Simulation summary

With optB86b-vdW, we obtain for the (110) surface of B2 ScRu in Pm-3m (18.2 Å film) an electron work function of 4.29 eV.
With DFT (PBE), we obtain for the (110) face of tetragonal Ag1 Al2 Co1 in P4/mmm, #123 (8.1 Å film) an electron work function of 4.70 eV.
Calculations on substitutional Ga on the Ge site (site 2 of 4) in tetragonal C1 Ge3 in P-4m2, #115 (8.33% Ga) with DFT (PBEsol) yield an a-axis length of 3.574 Å, a lattice constant c of 10.56 Å, a doped-site bond distance d_avg, averaged over the 4 nearest neighbours of 2.131 Å and a relative variation of the volume per atom of -0.033 %.
With DFT (PBEsol), we obtain for orthorhombic Cl4 Mn1 Na2 in Pbam, #55 a computed VBM–CBM gap of 1.87 eV.
Calculations on monoclinic Mn1 P1 S3 in C2/m, #12 with DFT (r2SCAN) yield a maximum atom-resolved spin moment of 4.355 μ_B. When it is measured, the ordered moment is 4.43 μB (monoclinic layered, antiferromagnetic, for Mn, neutron powder diffraction).
With HSE06@PBE, we obtain for the (010) face of orthorhombic Ge1 N2 Sn1 in Ima2, #46 (11.5 Å film) an electron affinity χ of 3.47 eV.
With DFT (PBE), we obtain for a neutral Zn vacancy in ZnSiO3 in C2/m (30-atom cell) (remark: doubtful: the moment doesn't fit the electron count, so bands are partly filled on this k-mesh) a net magnetic moment of the simulation cell (spin only) of 1.8 μ_B and a maximum atom-resolved spin moment of 0.235 μ_B.
With DFT (PBE), we obtain for the (110) face of chalcopyrite LiInTe2 (13.8 Å film) a surface energy σ of 0.28 J m-2.